Computed values

Compound; Symmetry; Theory; Remark; Formation energy from the elements [eV/atom]; experiment
Y₃AsO₆; R3̄; r²SCAN+rVV10; doubtful: it includes the strain energy of another functional's geometry; -3.2; -
Ag₂ZnSiS₄; Pc; DFT (r2SCAN); -; -0.6; -
MnFeSi₂; Fm3̄m; OFR2; -; -0.4; -
dicopper tin trisulfide; Immm; DFT (r2SCAN); -; -0.3; Cu2SnS3 (Cc): formation enthalpy -264 kJ/mol (from its formation enthalpy from sulphides)
Ti₂Fe₂Rh₂InAl; P4̄m2; BEEF-vdW; -; -0.5; -
Hg₂SeTe; C2; SevenNet-l3i5+D3(BJ) (machine-learned potential); -; -0.1; -
Bi₂S₂Te; I4/mmm; DFT (PBEsol); -; -0.2; -
PdBiSe; P213; DFT (PBEsol); -; -0.4; -
InAl₃N₂P₂; Cmm2; hybrid DFT (HSE06); doubtful: it includes the strain energy of another functional's geometry; -0.6; -
IrNi3Ge2Si2; Pm; WC; doubtful: it includes the strain energy of another functional's geometry; -0.5; -
CuCo; Pmma; SevenNet-l3i5 (machine-learned potential); -; 0.1; -
CaBiF₆; C2/m; PET-MAD-S 1.6 (machine-learned potential); doubtful: it includes the strain energy of another functional's geometry; -2.9; -
LiYbCd; P6̄m2; DFT (r2SCAN); -; -0.2; -
Cu₁₂Si₅; R32; PET-OMat-S (machine-learned potential); -; 0.0; -
1T-TiSe2; P-3m1; rev-vdW-DF2; -; -1.2; -
TiPd; P4/nmm; OFR2; -; -0.5; -